## Zn6Se2STe3 (P31m)
Stillinger-Weber (force field) results
bulk modulus K: 84 GPa

## NbW2Mo2 (Fmmm), (010)-oriented surface, 4.5 Å film
DFT-PBEsol results
N(E) within ~0.2 eV of EF: 1.013 states/eV per atom

## Pt2Ga3 (P-3m1), (0001)-oriented surface, 10.4 Å film
WC results
remark: doubtful: it includes the strain energy of another functional's geometry
E_surf: 1.16 J/m2

## InAl6 (C2/m), (100)-oriented surface, 4.7 Å film
DFT-PBEsol results
electron work function: 4.13 eV

## Hf3Zr2N5 (C2/m), neutral V_Hf (site 2 of 2), 30-atom cell, from the pure elements
DFT-PBE results
remark: doubtful: it includes the strain energy of another functional's geometry
formation enthalpy: 2.34 eV

## Ti2N2ClBr (Pmm2), 2D form, 1 layer
PBE+D3(BJ) results
cleavage energy Ecl: 0.28 J/m2

## alpha-tin monoxide (P4/nmm), Sb_Sn, under +0.5% of biaxial strain in the (001) plane, 12.5% Sb
DFT (LDA) results
N(E) within ~0.4 eV of EF: 0.124 states/eV per atom

## CaPd2As2 (I4/mmm)
PET-MAD-S 1.6 (machine-learned potential) results
formation enthalpy: -0.79 eV/atom

## SrSnS3 (Pnma), (010) surface, 5.8 Å film
MACE-MPA-0 (machine-learned potential) results
E_surf: 0.34 J/m2

## monoclinic KO3Cl
DFT-PBEsol results
formation enthalpy: -0.85 eV/atom
lab value: formation enthalpy = -391 kJ/mol (298 K)

## face-centered cubic ruthenium, (111)-oriented surface, 4.3 Å film
RPBE results
remark: doubtful: it includes the strain energy of another functional's geometry
E_surf: 2.06 J/m2

## CrWB2 (Amm2), (010) surface, 9.1 Å film
rVV10 results
remark: doubtful
electron work function: 5.01 eV

## BiSbSe2Te (R3m), 2D form, 1 layer
optB86b-vdW results
calculated electronic band gap: 0.91 eV
lab value: bulk BiSbSe2Te (alloy, R-3m): band gap = 0.16 eV (300 K, onset of infrared transmittance)

## InGaS2 (P-3m1), sheet, 2 layers
HSE06@PBE results
electron affinity (EA): 4.04 eV

## LaNi2Ge2 (I4/mmm), (100)-oriented surface, 8.3 Å film
DFT-PBEsol results
remark: doubtful
N(E) within ~0.2 eV of EF: 0.680 states/eV per atom

## cubic BTO (Pm-3m)
DFT-PBE results
volume per atom: 13.0 A^3/atom
lab value: volume = 13.61 Å³/atom (diffraction)

## PtAg2Au3 (P4mm)
DFT (LDA) results
lattice constant a: 2.820 Å
c lattice constant: 12.15 Å
crystallographic density Dx: 17.22 g cm⁻³
⟨dNN⟩: 2.809 Å
mean nearest-neighbour (NN) distance of silver for a coordination number of 12: 2.823 Å

## TaNiAl2 (I-4m2)
EAM (force field) results
remark: doubtful: it relaxed to a cell whose proportions differ from the given one's by over 8%; without LO-TO splitting
maximum zone-center phonon frequency (no LO-TO splitting): 312 cm-1

## Zr3Cu2Zn (Fd-3m), neutral Cu-on-Zr antisite, 24-atom cell
DFT-PBEsol results
mean outward displacement of first-shell atoms from the defect site: -0.052 Å
maximum host-atom displacement: 0.106 Å

## YBi3O4Cl4, sheet
DFT-PBEsol results
remark: doubtful
electron affinity (EA): 4.08 eV

## w-boron nitride (P6_3mc)
PET-OMat-S (machine-learned potential) results
volume per atom: 6.0 A^3/atom
lab value: BN (F-43m): volume = 5.91 Å³/atom (diffraction)

## PbSnSSe (R3m), (11-20) surface, 8.4 Å film
WC results
valence band maximum below the vacuum level: 4.48 eV

## zinc-blende SiSn, neutral V_Sn, 32-atom cell
DFT-r2SCAN results
remark: doubtful: the moment doesn't fit the electron count, so bands are partly filled on this k-mesh
M_tot per cell: 0.667 μB
highest spin magnetic moment among all atomic sites: 0.059 μB

## InGaSe2, Pb_In in a sheet, 1 in 8
r2SCAN+rVV10 results
remark: doubtful: it includes the strain energy of another functional's geometry
substitution energy E_sub: 1.40 eV